DFT results

- CsCl-type iron monoaluminide, +2% uniaxial strain along [001]: MACE-MPA-0 (machine-learned potential) mean atomic volume 11.7 Å3/atom [measured: unstrained FeAl (Pm-3m): volume = 12.32 Å³/atom (diffraction)]
- orthorhombic MgHg₂Se₃ (Immm, #71): r2SCAN meta-GGA electronic density of states near the Fermi level (within about 0.2 eV) 0.286 states/eV per atom
- orthorhombic TiSnO₄ (Pnc2, #30), -0.8% uniaxial strain along [010]: GLLB-SC (remark: doubtful) direction-averaged hole mass mh (harmonic mean) 2.092 m_e
- CaF2-type platinum dialuminide, -1% biaxial strain in the (001) plane: DFT (PBEsol) electronic density of states near the Fermi level (within about 0.2 eV) 0.394 states/eV per atom, ⟨vF⟩ 9.811 10⁵ m/s, elastic strain energy 1.773 meV per atom, ⟨σ∥⟩ (tension positive) -1.631 GPa
- monoclinic ordered Sn₀.₅Ge₀.₅Se₂ (P2₁/c, #14): DFT-LDA mean atomic volume 24.9 Å3/atom
- orthorhombic Fe₃CoPd₄Ni₄ (Pmm2, #25): MACE-MPA-0 (machine-learned potential) (remark: without LO-TO splitting) highest-frequency Γ mode without LO–TO splitting 232 1/cm
- rhombohedral Cs₂LiInCl₆ (R3̄m, #166): DFT (PBEsol) calculated Eg^dir 3.347 eV
- RuCuAl2 (P4/mmm): PET-OMat-S (machine-learned potential) frequency of the lowest Γ-point optical mode (negative values denote imaginary frequencies) 141.4 1/cm
- Sr2PbTiO6 (P4/mmm): SevenNet-l3i5 (machine-learned potential) (remark: without LO-TO splitting) highest-frequency Γ mode without LO–TO splitting 704 1/cm
- orthorhombic Mg₆SiSnGe (Imm2, #44), +0.8% biaxial strain in the (010) plane: SCAN calculated band-gap energy 0.27 eV
- orthorhombic lanthanum manganite (Pnma, #62), +1.6% biaxial strain in the (001) plane: r2SCAN meta-GGA electronic density of states near the Fermi level (within about 0.4 eV) 0.115 states/eV per atom, spin polarization near EF 99.99 %, max. atomic spin moment ms 3.777 μB, elastic strain energy 4.085 meV per atom, ⟨σ∥⟩ (tension positive) 3.701 GPa [measured: unstrained LaMnO3 (Pnma): ordered moment = 3.7 μB (for Mn)]
- monoclinic ordered Sn₀.₂₅Si₀.₇₅O₂ (C2/m, #12): WC direction-averaged hole mass mh (harmonic mean) 1.345 m_e
- rhombohedral GaIn₆P₇ (R3m, #160), -1.6% biaxial strain in the (0001) plane: PET-OMat-S (machine-learned potential) mean atomic volume 25.1 Å3/atom
- hexagonal lithium chloride (P6₃mc, #186), at 4 GPa: HSE06@PBE calculated band-gap energy 7.61 eV [measured: LiCl (rock-salt, Fm-3m) at ambient pressure: band gap = 9.5 eV (approximate)]
- trigonal NaGaSSe (P3m1, #156): TPSS electronic density of states near the Fermi level (within about 0.2 eV) 0.580 states/eV per atom
- monoclinic ordered In₀.₈₇₅Ga₀.₁₂₅As (Pm, #6), -1.5% biaxial strain in the (001) plane: DFT-LDA d_max from In to its first coordination shell 2.624 Å, relative change in the (001) interplanar spacing 0.941 %
- hexagonal LiCaP (P6̄2m, #189), -1% biaxial strain in the (0001) plane: AM05 CBM effective mass 0.35 m_e
- CdZn3S3Se (P3m1): PET-OMat-S (machine-learned potential) Voigt–Reuss–Hill shear modulus 26.01 GPa, E_VRH 68.28 GPa, C11 94.73 GPa, C12 45.55 GPa, C13 37.11 GPa, C33 119.0 GPa
- monoclinic ordered Mg₀.₅Zn₀.₅O (Cm, #8): SevenNet-l3i5 (machine-learned potential) formation energy -2.04 eV/atom
- orthorhombic Hf₂CoNi₃Si₄ (C222, #21), -3% uniaxial strain along [100]: DFT (PBEsol) d_max from Co to its first coordination shell 2.228 Å, average lateral strain 0.830 %
- Mo3CrN4 (P-3m1), +0.8% uniaxial strain along [1-100]: MACE-MPA-0 (machine-learned potential) elastic strain energy 0.902 meV per atom, uniaxial stress σ (positive in tension) 3.742 GPa
- orthorhombic In₂GaAlN₄ (Ama2, #40): r2SCAN meta-GGA density ρ 6.050 g/cm^3, average distance from each atom to its closest neighbor 1.956 Å, length of lattice vector a 6.692 Å, cell parameter along the b axis 6.711 Å, c lattice constant 9.346 Å
- trigonal ordered ZnS₀.₆₂₅Se₀.₃₇₅ (P3m1, #156), -2% uniaxial strain along [1-100]: r2SCAN meta-GGA average lateral strain 0.594 %
- tetragonal ZrCrN₂ (P4/mmm, #123): SevenNet-l3i5 (machine-learned potential) Voigt–Reuss–Hill shear modulus 86.74 GPa, E_VRH 230.8 GPa, C11 343.5 GPa, C12 190.6 GPa, C13 137.8 GPa, C33 427.3 GPa